First-principles data

Q: What does r²SCAN+D3(BJ) give for TaSnTiSe$_{6}$ (space group P3m1) (biaxial ε$_{∥}$ = +1%, (10-10) plane)?
A: The cell volume per atom is 23.8 Å³/atom.

Q: What does r²SCAN give for double perovskite GdBa$_{2}$SbO$_{6}$ (remark: without LO-TO splitting)?
A: The highest phonon wavenumber at q = 0 (without LO–TO splitting) is 761 cm-1.

Q: What does PBEsol give for Zn$_{2}$Cd$_{3}$Te$_{5}$ (space group R3m)?
A: The elastic modulus C$_{13}$ is 29.16 GPa, the elastic modulus C$_{33}$ is 79.16 GPa, the elastic modulus C$_{44}$ is 14.52 GPa, the Poisson's ratio from the Hill-averaged bulk and shear moduli is 0.331, the polycrystalline longitudinal elastic wave velocity v$_{l}$ is 3.378 km/s and the shear sound speed (polycrystalline) is 1.700 km/s.

Task: estimate the HSE06 result for SnCdLi$_{2}$S$_{4}$ (space group I-42m) (biaxial ε$_{∥}$ = -3%, (001) plane).
Answer: calculated VBM–CBM gap 3.06 eV
Experimentally, unstrained SnCdLi2S4 (orthorhombic, Pmn21) has a band gap of 3.26 eV.

Q: What does PET-OMAD-S (machine-learned potential) give for Zr$_{2}$Y$_{3}$N$_{4}$ (space group P-3m1)?
A: The lowest zone-centre optic mode frequency (negative when imaginary) is 58.65 cm-1.

Q: What does r²SCAN give for Zn$_{2}$Au$_{2}$La (space group I4/mmm) (+1.5% strain applied along the [001] axis)?
A: The calculated VBM–CBM gap is 0.00 eV.

Q: What does HSE06 give for SnBaP$_{2}$O$_{8}$ (space group C2/m)?
A: The density is 4.295 g/cm^3, the average nearest-neighbor distance ⟨d$_{NN}$⟩ is 1.673 Å, the lattice constant a is 8.307 Å, the b lattice parameter is 5.248 Å, the c-axis lattice parameter is 7.929 Å and the conventional unit cell angle β is 93.95 °.
Measurements on it find a density of 4.369 g/cm³ (single crystal, 298 K, X-ray density, single-crystal X-ray diffraction) and a = 8.214, b = 5.246, c = 7.894 Å (single crystal, single-crystal X-ray diffraction, on the paper's own axes).

Task: estimate the PBEsol result for AlGa$_{4}$N$_{2}$P$_{3}$ (space group R3m).
Answer: lowest zone-centre optic mode frequency (negative when imaginary) 59.39 cm-1

Q: What does WC give for BiSnAg$_{4}$ (space group F-43m)?
A: The E$_{form}$ is 0.03 eV per atom.

Task: estimate the LDA result for CuTaTiC (space group R3m) (remark: doubtful: it includes the strain energy of another functional's geometry).
Answer: E$_{form}$ -0.36 eV per atom

Task: estimate the HSE06+BSE result for α-quartz SiO$_{2}$ ([1-100], [0001] shear strain component = +6.75%).
Answer: electron–hole binding energy of the lowest direct excitonic state 1.200 eV and refractive index n at 589 nm with electron-hole interaction 1.600
As measured, unstrained SiO2 (quartz, P3121) has a refractive index of 1.555 (average index). As measured, unstrained SiO2 (α-quartz, P3121) has an exciton binding energy of 0.6 eV (single crystal, approximate, absorption edge minus first exciton peak).

Q: What does PBEsol give for PdV (space group Pmma) (+0.75% strain applied along the [100] axis)?
A: The lattice constant a is 4.355 Å, the b lattice parameter is 2.648 Å, the c-axis lattice parameter is 4.747 Å, the density is 9.548 g/cm^3, the average nearest-neighbor distance ⟨d$_{NN}$⟩ is 2.648 Å and the minimum first-shell distance around Pd is 2.648 Å.